DFT results

Task: estimate the HSE06 result for tetragonal ordered Ge0.5Si0.5O2 (No. 82).
Answer: net magnetization 0.0 μB/atom

Q: What does PBEsol give for monoclinic PrSSe (No. 14)?
A: The density ρ is 5.99 g/cm^3.

When FOY (R-3m) is measured, the volume is 13.10 Å³/atom (diffraction).
Q: What does HSE06 give for trigonal FOY?
A: The mean atomic volume is 13 Å3/atom.

Q: What does r2SCAN+D4 give for PHF2 (Pnma)?
A: The mean atomic volume is 16 Å3/atom.

Task: estimate the HSE06 result for langasite-type La3O14SbSi2Zn3.
Answer: calculated band gap 5.3 eV

In the lab, Co5La (P6/mmm) shows a volume of 14.96 Å³/atom (diffraction).
Task: estimate the r2SCAN result for CaCu5-type Co5La.
Answer: mean atomic volume 15 Å3/atom

Q: What does G₀W₀@r2SCAN give for tetragonal Ba3O3Si (No. 121)?
A: The calculated Eg,dir − Eg (G0W0, no excitonic effects) is 0.00 eV.

In experiments on In2Te3 (cubic, F-43m), the formation enthalpy is -191.6 kJ/mol, or -0.3972 eV/atom (298 K).
Q: What does HSEsol give for orthorhombic In2Te3 (No. 44)?
A: The ΔEf is -0.4 eV atom⁻¹.

Q: What does r2SCAN+U give for monoclinic Fe4NaO8V (No. 12)?
A: The net magnetization is 0.1 μB/atom.

Task: estimate the r2SCAN result for hexagonal Be4Sc9Si8Te3 (No. 189).
Answer: density ρ 4.07 g/cm^3, cohesive energy (E_coh) 4.80 eV atom⁻¹ and DOS(EF) 0.477 per eV per atom

Task: estimate the r2SCAN result for monoclinic As3Cs3P4 (No. 8).
Answer: net magnetization 0.0 μB/atom

Task: estimate the PBE result for orthorhombic AsLi3Na6 (No. 59).
Answer: mean atomic volume 28 Å3/atom

Q: What does an optimally tuned hybrid with spin-orbit coupling give for monoclinic Ag2HgS2 (No. 12)?
A: The calculated band gap is 1.4 eV.

Task: estimate the HSE06 result for monoclinic B2KO6Ta (No. 8).
Answer: calculated Eg^dir 5.68 eV

Task: estimate the r2SCAN result for HfRhGe (F-43m).
Answer: mean atomic volume 19 Å3/atom

Q: What does r2SCAN+U give for rhombohedral CoO3Sn (No. 148)?
A: The density ρ is 6.56 g/cm^3 and the formation energy with respect to competing phases is 26 meV atom⁻¹.